DFT results

Crystal  Space group  Case  observed  Method  Remark  Result
half-Heusler HfNiPb  -  -  -  PET-OMat-S (machine-learned potential)  -  K0 119 GPa
SrAl₂Si₂  P3̄m1, No. 164  at p = 1 GPa  -  r2SCAN meta-GGA  -  (V − V0)/V0 -1.507 %
TiGeSi2O8  Imm2  -  -  MS2  doubtful: it includes the strain energy of another functional's geometry  ΔHf -2.46 eV atom⁻¹
Al₂NP  P3m1, No. 156  under biaxial strain of -4.5% in the (0001) plane  -  PET-OMat-S (machine-learned potential)  -  strain energy per atom 39.84 meV per atom; average of the two in-plane principal stresses (tension taken as positive) -9.940 GPa
TiO2  P42/nmc  -  TiO2 (anatase, I41/amd): smallest direct gap = 3.5 eV  DFT (PBEsol)  -  calculated direct gap Eg,dir 2.504 eV
Ag₂InGaTe₄  Ama2, No. 40  under biaxial strain of -2% in the (001) plane  -  PET-OMAD-S (machine-learned potential)  -  cell volume per atom 31.5 Å3/atom
Pb₂SSe  P3m1, No. 156  -  -  WC  doubtful  lowest zone-center optical phonon frequency (negative if imaginary) 33.92 cm^-1
YLuTaNbO8  P2  -  -  DFT (PBEsol)  -  orientationally averaged effective hole mass (harmonic average) 1.734 mₑ
NbWO₅  Amm2, No. 38  (001) biaxial strain, ε∥ = +2.4%, ε⊥ = 0  -  DFT-LDA  -  calculated bandgap 0.00 eV
LiNbSe₃  R3̄c, No. 167  at p = 1 GPa  -  DFT (PBE)  -  density of states within about 0.2 eV of the Fermi energy 0.164 states/eV per atom
In₃P₂Sb  Imm2, No. 44  -  -  BLYP  -  polycrystalline shear modulus in the Voigt-Reuss-Hill approximation 24.64 GPa; Young's modulus (Voigt–Reuss–Hill average) 61.46 GPa; νH 0.247; estimated Vickers hardness (empirical correlation) 3.721 GPa; polycrystalline longitudinal sound velocity 3.985 km/s; transverse wave speed cT in a polycrystalline solid 2.309 km/s
ZrTaMn  Imma  -  -  DFT (PBE)  -  calculated bandgap 0.00 eV
Cr3Se4  C2/m  -  -  PET-OMat-S (machine-learned potential)  -  cell volume per atom 20.1 Å3/atom
tetragonal HfO₂  -  -  HfO2 (P21/c): highest zone-centre phonon = 773 cm⁻¹ (Raman scattering)  DFT (PBE)  without LO-TO splitting  highest optical phonon frequency at Γ 651 cm^-1
LuScTaNbO8  P2  +3% biaxial strain in the (010) plane  -  DFT (PBE)  doubtful  effective mass of electrons 4.56 mₑ
Cu3Au-type PdAu₃  -  -  -  DFT (PBEsol)  -  cell length a 4.027 Å; mass density 17.73 g/cm3; average nearest-neighbor distance 2.848 Å